Computed values

formula; symmetry; case; method; remark; result; experimental value
Sn2GeSi3N8; Cc; -; DFT-r2SCAN; -; "mean distance from Ge to its 4 nearest neighbours 1.823 Å; mean distance from Sn to its 4 nearest neighbours 2.030 Å"; -
Cr₅Pt₃; Cmmm, orthorhombic; Fe substitutional on Pt (Fe_{Pt}) (next to 8 Cr and 4 Pt), 1-in-12 replacement; BEEF-vdW; doubtful: it includes the strain energy of another functional's geometry; substitution energy 0.30 eV; -
ZrRhCuSi2; I-4m2; (100) surface, 7.5 Å film; r²SCAN+SOC; -; density of states within about 0.2 eV of the Fermi level 0.652 states/eV per atom; -
Ni2AgSi; -; (110) film, about 8 Å thick (on the ordered crystal's own axes), with Au for the outermost Ag; DFT-HSE06; -; density of states within about 0.2 eV of the Fermi level 0.309 states/eV per atom; -
Cs₂PbZn₂S₄; C2/m, monoclinic; (010) face, t_film = 6.1 Å; DFT-PBEsol; -; calculated smallest direct gap 1.786 eV; -
SrIr2B2; Fddd; Al substituting for B, 1 in 12; r²SCAN+SOC; -; density of states within about 0.4 eV of the Fermi level 0.188 states/eV per atom; -
gold(I,III) chloride; Cmce, orthorhombic; -; rVV10; -; density of states within about 0.4 eV of the Fermi level 0.530 states/eV per atom; -
Co₂NiCu₂; I4mm, tetragonal; (110) face, t_film = 5.2 Å; DFT-HSE06; doubtful: the cells may be in different spin or electronic states, so their differences needn't come from the stated change; magnetic moment 0.94 μB/atom; -
La₈AgCu₂; C2/m, monoclinic; -; DFT-PBEsol; -; volume 28.6 Å³/atom; -
ScAlGe; C2/m, monoclinic; (100) face, t_film = 8.2 Å; DFT (LDA); doubtful: it includes the strain energy of another functional's geometry; surface energy 1.17 J/m2; -
triclinic CuWO4; P-1; -; DFT-HSE06; "not the ground state; doubtful"; calculated widest gap near the Fermi level 2.861 eV; band gap 2.3 eV (triclinic, wolframite-related, 300 K, optical absorption)
Au3Ag2In2; C2/m; (100) surface, 17.7 Å film; DFT-PBEsol; -; calculated band gap 0.00 eV; -